DFT results

Compound, Symmetry, System, Functional, Remark, Result, expt.
Heusler Co2FeIn, -, (311) surface, r2SCAN, -, work function φ 4.21 eV, -
Cr2Bi3, P2_1/c, -, r²SCAN+rVV10, -, E_form 0.06 eV atom⁻¹, -
Re4OsC, Pmm2, -, r2SCAN, -, theoretical band gap 0.00 eV, -
Zn3Sc2N4, P6_3/mmc, -, "PET-MAD, harmonic, on a structure that the potential relaxed and DFT didn't", -, "MLIP-predicted lowest ω_opt(Γ) (< 0 if imaginary) 52 cm⁻¹; highest Γ-point phonon frequency without LO-TO splitting (machine-learning potential) 627 cm⁻¹; lowest cell-doubling zone-boundary phonon frequency (MLIP, imaginary modes shown as negative) 29 cm⁻¹; largest imaginary phonon frequency from a machine-learning potential (given as negative, 0 if none) 0 cm⁻¹; highest phonon wavenumber calculated with a machine-learning force field 740 cm⁻¹; mean phonon frequency ⟨ω⟩ (MLIP) 330 cm⁻¹", -
CuMgV2O6, P-1, -, r²SCAN+U, -, E_form -2.26 eV atom⁻¹, -
Ta2Au2Ge, P4/m, -, r2SCAN, -, total magnetic moment per atom 0.00 μB/atom, -
CoZnPF, P4/nmm, -, r²SCAN+rVV10, the magnetic order is undecided, largest atom-resolved magnetic moment 0.13 Bohr magnetons; volume magnetization μ0M 0.04 T; magnitude of the spin polarization at the Fermi level 6 %; energy advantage of parallel spin alignment over the best alternative arrangement 1 meV per magnetic atom, -
Ga2O3, Immm, -, "r²SCAN, harmonic", -, "softest optical mode frequency at the Γ point (r2SCAN, negative for an unstable mode) 173 cm⁻¹; ω_max(Γ) (r2SCAN, no LO-TO splitting) 729 cm⁻¹; minimum r2SCAN phonon frequency at cell-doubling zone-boundary points (negative if imaginary) 82 cm⁻¹; r2SCAN most negative phonon frequency (0 if no imaginary modes) 0 cm⁻¹; upper limit of the r2SCAN phonon spectrum 730 cm⁻¹; avg. phonon freq. (DFT, r2SCAN) 376 cm⁻¹", "Ga2O3 (beta, monoclinic, C2/m): highest zone-centre phonon 767.3 cm⁻¹ (293 K, polarized micro-Raman)"
delafossite CuGaO2, R-3m, -, AFQMC on cohesion (against r²SCAN), -, AFQMC correction to E_coh -0.01 eV atom⁻¹, -
Ag4Mn3V5S16, P1, -, r²SCAN+rVV10, -, largest atom-resolved magnetic moment 3.36 Bohr magnetons; volume magnetization μ0M 0.40 T; magnitude of the spin polarization at the Fermi level 100 %; energy advantage of parallel spin alignment over the best alternative arrangement 18 meV per magnetic atom, -
Ru2VO5, Pm, -, r²SCAN+U, -, E_form -1.39 eV atom⁻¹, -
Sc2Re, Pm, -, r2SCAN, -, ρ 7.25 g/cm3; formation energy with respect to competing phases 42 meV per atom; cohesive energy per atom 5.35 eV atom⁻¹; electronic density of states at the Fermi level N(EF) 0.71 per eV per atom, -
Pt2Au2IrO5, C2/m, -, r2SCAN, -, ρ 12.89 g/cm3; formation energy with respect to competing phases 305 meV per atom; cohesive energy per atom 4.23 eV atom⁻¹; electronic density of states at the Fermi level N(EF) 0.18 per eV per atom, -
Ag5PO4, P-1, -, r²SCAN+rVV10, -, total magnetic moment per atom 0.00 μB/atom, -
Ti3RuIr, I4mm, -, r2SCAN, -, ρ 9.72 g/cm3; cohesive energy per atom 6.27 eV atom⁻¹; electronic density of states at the Fermi level N(EF) 0.357 per eV per atom, -
FeNb11O12, I4/mmm, -, r2SCAN, -, E_form -2.14 eV atom⁻¹, -